Simulation summary

* ZnMg4O5 [Immm, No. 71], under biaxial strain of -3% in the (010) plane: DFT-r2SCAN distance from O to its farthest first-shell neighbor 2.155 angstrom, lattice strain perpendicular to the (010) planes 2.323 %
* hexagonal HfB2, +1% strain applied along the [1-100] axis: PET-OMAD-S (machine-learned potential) strain energy 1.412 meV per atom, uniaxial tensile stress (negative in compression) 4.784 GPa
* CuAu-ordered AlGaN2 [P-4m2], 1 + 1 superlattice: DFT-HSE06 calculated bandgap energy 4.18 eV
* MoOBr2I2 [C2/m, No. 12], under biaxial strain of +0.75% in the (001) plane: r²SCAN+rVV10 atomic volume 28.1 Å^3/atom
* Cs2HgGeSe4 [I-42m]: r²SCAN50+SOC calculated smallest direct gap 4.729 eV
* A15 PtV3, -0.75% strain applied along the [110] axis: HISS calculated bandgap energy 0.00 eV [measured: unstrained PtV3 (Pm-3n): band gap = 0 eV (a metal, no gap)]
* TiBaP2O8 [P-3m1, No. 164]: DFT-r2SCAN (remark: without LO-TO splitting) highest phonon wavenumber at q = 0 (without LO–TO splitting) 1200 cm⁻¹
* Mg2OsRuO8 [P2]: DFT-PBEsol (remark: doubtful) atomic volume 10.8 Å^3/atom
* Ag2SrSe2 [P-3m1, No. 164]: DFT-PBEsol formation energy -0.86 eV/atom
* anatase TiO2 [I41/amd]: DFT-PBEsol (remark: doubtful: two programs disagree under PBEsol) κ_ph(300 K) perpendicular to the c axis 10.94 W m⁻¹ K⁻¹, orientation-averaged phonon thermal conductivity at 300 K for isotopically pure material 9.485 W m⁻¹ K⁻¹ [measured: TiO2 (I41/amd): thermal conductivity = 13.9 W/(m K) (film, 345 nm, in the basal plane, 295 K, beam-offset time-domain thermoreflectance)]
* In3P2As [P6_3mc, No. 186]: GFN1-xTB (tight binding) bulk elastic modulus 63 GPa
* ZrTiVO [Immm]: DFT-PBEsol atomic volume 13.6 Å^3/atom